MVS gives CaPd2Sn in R-3m (+4.5% uniaxial strain along [1-100], other dimensions held) a density of electronic states g(E) within roughly 0.2 eV on either side of the Fermi level of 0.492 states/eV per atom and an average Fermi velocity of 7.267 10⁵ m/s.

SevenNet-0 (machine-learned potential) predicts that AuCuAl₂Se₄ in I-4 (+3.38% shear strain between [100] and [001]) has a wavenumber of the lowest-lying optical phonon at the Brillouin zone centre (negative if imaginary) of 18.72 cm^-1.

r²SCAN gives ZrVNbN₃ in P3m1 (remark: without LO-TO splitting) a highest-frequency Γ mode without LO–TO splitting of 554 cm^-1.

PBEsol+D3 gives CaCuAs in P6₃/mmc a mean atomic volume of 19 A^3/atom.

PET-OMat-S (machine-learned potential) predicts that In₂AlGaB₂Sb₆ in P1 has a K_0 of 52 GPa.

HSE06 gives MgHgZn₂Te₄ in P-4m2 a crystallographic density D_x of 5.670 g cm⁻³, an average nearest-neighbour interatomic distance of 2.711 Å, a cell length a of 4.467 Å, a lattice parameter c of 12.71 Å and an average distance from the Mg site to its 4 nearest neighbors of 2.786 Å.

PBEsol gives BeMgZn₂Te₄ in P-42m a total (electronic + ionic) dielectric constant of 10.

HSE06 gives CaCd7O8 in P3m1 a calculated E_g (direct) of 1.599 eV.

r²SCAN predicts that Nb₂MoCo in P4/mmm has a cell length a of 3.196 Å, a lattice parameter c of 6.152 Å, a crystallographic density D_x of 9.005 g cm⁻³, an average nearest-neighbour interatomic distance of 2.726 Å, a shortest center-to-vertex distance in the Mo coordination polyhedron of 2.748 Å and a maximum first-shell Mo–neighbour separation r_max of 3.196 Å.

rev-vdW-DF2 gives barium calcium tungsten oxide in C2/m (-2% uniaxial strain along [001]) a calculated E_g (direct) of 2.922 eV. Measurements on unstrained Ba2CaWO6 (I4/m) find an optical gap of 3.6 eV (at room temperature, from the onset of optical absorption).

PBEsol gives Cd₄MgS₃Te₂ in R3m a mean atomic volume of 28 A^3/atom.

PBEsol+DMFT gives Sc4NiIr3 in I4/mmm a largest long-lived d-shell local moment in the paramagnetic state of 0.105 μ_B, a largest unscreened (instantaneous) d-shell local moment of 1.003 μ_B and a quasiparticle mass enhancement factor m*/m_b of 1.104.